At the HSE06 level, the (10-10) surface of wurtzite InN (P63mc) (12.3 Å film) shows an electron affinity χ of 4.8 eV. Experimentally, InN (P63mc) has an electron affinity of 5.8 eV (approximate value).
At the GGA-PBEsol level, the (001) surface of TaNO (C2/m) (12.8 Å film) shows an E_surf of 1.3 J/m^2.
According to optB86b-vdW, As substituting for Se in zinc-blende BeSe (F-43m) (1 in 27) (remark: doubtful) has a total magnetization of the cell of 0.248 μB and a largest atomic spin magnetic moment of 0.052 μB.
According to GGA-PBE, N4Nb3O4Ta (Cm) has a D_calc of 5.851 g/cm³, an average nearest-neighbor distance of 1.943 Å, an a of 13.13 Å, a cell length b of 3.877 Å, a unit-cell parameter c of 6.785 Å and a lattice angle β of the conventional cell of 107.8 deg.
According to PBE+D3(BJ), an ε-Cu3Sn(100) slab (Pmmn) (thickness t = 4.3 Å) has a work function of 4.6 eV.
At the GGA-PBE level, a Ni5Pd(100) slab (C2/m) (thickness t = 15.1 Å) shows an electronic density of states near the Fermi level (within about 0.2 eV) of 1.702 states/eV per atom, a spin polarization around the Fermi energy of -79.65 % and a largest atomic spin magnetic moment of 0.807 μB.
According to GGA-PBE, a (100) film of Ta4NbC5 (about 9 Å thick ({211} on the underlying cubic axes)) has an a of 3.164 Å, a cell length b of 7.758 Å, an average nearest-neighbor distance of 2.112 Å and an out-of-plane distance between the outermost atoms of 7.903 Å.
According to MACE-MPA-0 (machine-learned potential), substitutional lead on the titanium site (Pb_{Ti}) (site 1 of 3) in N6SnTi5 (C2/m) (substituted fraction x = 1/10) (remark: doubtful: it relaxed to a cell whose proportions differ from the given one's by over 8%) has a ΔE_sub of 6.0 eV.
At the RPBE level, a monoclinic zirconia(010) slab (thickness t = 10.5 Å) shows an electron affinity χ of 1.0 eV. As measured, ZrO2 (phase not stated) has an electron affinity of 2.5 eV.
According to GGA-PBE, substitutional lead on the gallium site (Pb_{Ga}) (site 1 of 2) in GaIn2N3 (P3m1) (substituted fraction x = 1/6) (remark: doubtful: it includes the strain energy of another functional's geometry) has a ΔE_sub of 2.4 eV.
According to PBE+D3(BJ), O3Sn2Zn (P2_1/m) has an a of 6.048 Å, a cell length b of 4.053 Å, a unit-cell parameter c of 8.538 Å, a D_calc of 5.603 g/cm³, an average nearest-neighbor distance of 2.082 Å and a lattice angle β of the conventional cell of 96.50 deg.
At the GGA-PBEsol level, a wurtzite cadmium sulfide(11-20) slab (thickness t = 4.1 Å) shows an IP of 6.2 eV. Experiment gives CdS (P63mc) an ionisation energy of 7.26 eV (photoemission).